According to mBEEF, trigonal HfSeTe in P3m1 (+1.2% uniaxial strain along [11-20]) has an electronic density of states near the Fermi level (within about 0.2 eV) of 0.180 states/eV per atom. According to rMS-RPBEl, rhombohedral Cu2Zn3 in R-3m has an electronic density of states near the Fermi level (within about 0.2 eV) of 0.209 states/eV per atom. At the r²SCAN level, FeSi in Pm-3m (-2% biaxial strain in the (111) plane) shows an electronic density of states near the Fermi level (within about 0.2 eV) of 0.268 states/eV per atom, an average Fermi velocity of 1.367 10⁵ m/s, an elastic strain energy of 11.79 meV atom⁻¹ and an average in-plane stress (tensile positive) of -9.869 GPa. At the HISS level, orthorhombic TaTi3C4 in Cmmm shows an electronic density of states near the Fermi level (within about 0.2 eV) of 0.141 states/eV per atom. According to BEEF-vdW, ZrTiTe4 in P2/m (remark: doubtful) has an electronic density of states near the Fermi level (within about 0.2 eV) of 0.369 states/eV per atom. At the LAK level, trigonal Sc3HfGa2C2 in P3m1 shows an electronic density of states near the Fermi level (within about 0.2 eV) of 0.379 states/eV per atom. At the GGA-PBEsol level, hcp metallic rhodium in P6_3/mmc (at 8 GPa) shows an electronic density of states near the Fermi level (within about 0.2 eV) of 1.557 states/eV per atom, an isotropically averaged Drude plasma energy of 8.693 eV, a ħω_p,ab of 8.134 eV, an intraband plasma frequency ωp (E ∥ c) of 9.713 eV, a product of resistivity and electron mean free path, averaged over directions of 3.603 10⁻¹⁶ Ω m² and a resistivity–mean free path product in the basal plane of 4.446 10⁻¹⁶ Ω m². As measured, Rh (Fm-3m) has a product of resistivity and mean free path of 4.5 10⁻¹⁶ Ω m² (film, by Fuchs' model, Fuchs-Sondheimer fit of resistivity against thickness). As measured, Rh (Fm-3m) at ambient pressure has a plasma energy of 4.16 eV (from infrared Drude fit, optical). At the vdW-DF-cx level, tetragonal MoAu8 in I4/mmm shows an electronic density of states near the Fermi level (within about 0.2 eV) of 0.664 states/eV per atom, an electron spin polarization in an energy window around EF of 3.75 % and a largest local spin magnetic moment μ_spin of 2.059 μ_B. According to rVV10, hexagonal SrMgAl4 in P6/mmm has an electronic density of states near the Fermi level (within about 0.2 eV) of 0.517 states/eV per atom. According to r²SCAN, trigonal ordered ZrS0.5Se0.5Te in P3m1 has an electronic density of states near the Fermi level (within about 0.2 eV) of 0.380 states/eV per atom. At the r²SCAN level, YCuNiGe2 in I-4m2 shows an electronic density of states near the Fermi level (within about 0.2 eV) of 0.375 states/eV per atom, an isotropically averaged Drude plasma energy of 5.456 eV, a ħω_p,ab of 4.804 eV, an intraband plasma frequency ωp (E ∥ c) of 6.569 eV, a product of resistivity and electron mean free path, averaged over directions of 12.18 10⁻¹⁶ Ω m² and a resistivity–mean free path product in the basal plane of 15.33 10⁻¹⁶ Ω m². At the r²SCAN level, Mg4Al in Immm shows an electronic density of states near the Fermi level (within about 0.2 eV) of 0.370 states/eV per atom, a modulus of rigidity (Hill average) of 27.91 GPa, a Young's modulus E in the Hill approximation of 69.56 GPa, a Poisson's ratio from the Hill-averaged bulk and shear moduli of 0.246, a longitudinal wave velocity of the polycrystalline aggregate of 6.514 km s⁻¹ and a shear sound speed (polycrystalline) of 3.781 km s⁻¹. According to LDA, cubic ordered Ta0.5Nb0.5Cr2 in F-43m has an electronic density of states near the Fermi level (within about 0.2 eV) of 1.107 states/eV per atom. At the LDA level, trigonal Al4AsN3 in P3m1 shows an electronic density of states near the Fermi level (within about 0.2 eV) of 0.164 states/eV per atom. According to r²SCAN, tetragonal AlLaCu in P4/nmm has an electronic density of states near the Fermi level (within about 0.2 eV) of 0.580 states/eV per atom, an isotropically averaged Drude plasma energy of 3.914 eV, a ħω_p,ab of 4.378 eV, an intraband plasma frequency ωp (E ∥ c) of 2.765 eV, a product of resistivity and electron mean free path, averaged over directions of 15.78 10⁻¹⁶ Ω m² and a resistivity–mean free path product in the basal plane of 12.74 10⁻¹⁶ Ω m². According to HSE, orthorhombic CaAg4P2 in Cmmm has an electronic density of states near the Fermi level (within about 0.2 eV) of 0.191 states/eV per atom, a modulus of rigidity (Hill average) of 28.90 GPa, a Young's modulus E in the Hill approximation of 77.51 GPa, a Poisson's ratio from the Hill-averaged bulk and shear moduli of 0.341, a longitudinal wave velocity of the polycrystalline aggregate of 4.191 km s⁻¹ and a shear sound speed (polycrystalline) of 2.058 km s⁻¹. According to SCAN+rVV10, cubic Rb2NaCaF6 in Fm-3m (remark: doubtful: a missing or small moment may come from starting with too little spin, or none) has an electronic density of states near the Fermi level (within about 0.2 eV) of 1.983 states/eV per atom. At the HSE level, Y3Rh2Ag in P4/mmm shows an electronic density of states near the Fermi level (within about 0.2 eV) of 0.380 states/eV per atom. At the SCAN level, orthorhombic zirconium digermanide in Fddd shows an electronic density of states near the Fermi level (within about 0.2 eV) of 0.313 states/eV per atom. According to GGA-PBEsol, monoclinic V5Ni in P2/m (remark: doubtful: it relaxed to a cell whose proportions differ from the given one's by over 8%) has an electronic density of states near the Fermi level (within about 0.2 eV) of 1.217 states/eV per atom, a modulus of rigidity (Hill average) of 61.18 GPa, a Young's modulus E in the Hill approximation of 167.1 GPa, a Poisson's ratio from the Hill-averaged bulk and shear moduli of 0.366, a longitudinal wave velocity of the polycrystalline aggregate of 6.442 km s⁻¹ and a shear sound speed (polycrystalline) of 2.964 km s⁻¹. At the optB86b-vdW level, cubic AgAu4Sn in F-43m shows an electronic density of states near the Fermi level (within about 0.2 eV) of 0.564 states/eV per atom. According to GGA-PBEsol, Ca2Mg3Pd2 in C2/m has an electronic density of states near the Fermi level (within about 0.2 eV) of 0.501 states/eV per atom, a modulus of rigidity (Hill average) of 23.51 GPa, a Young's modulus E in the Hill approximation of 61.10 GPa, a Poisson's ratio from the Hill-averaged bulk and shear moduli of 0.299, a longitudinal wave velocity of the polycrystalline aggregate of 4.587 km s⁻¹ and a shear sound speed (polycrystalline) of 2.455 km s⁻¹. At the HSE level, TiGaSb in P4/nmm shows an electronic density of states near the Fermi level (within about 0.2 eV) of 0.669 states/eV per atom. At the r²SCAN level, tetragonal CaHfSb in P4/nmm shows an electronic density of states near the Fermi level (within about 0.2 eV) of 0.316 states/eV per atom, an isotropically averaged Drude plasma energy of 2.818 eV, a ħω_p,ab of 3.406 eV, an intraband plasma frequency ωp (E ∥ c) of 0.786 eV, a product of resistivity and electron mean free path, averaged over directions of 33.31 10⁻¹⁶ Ω m² and a resistivity–mean free path product in the basal plane of 22.72 10⁻¹⁶ Ω m².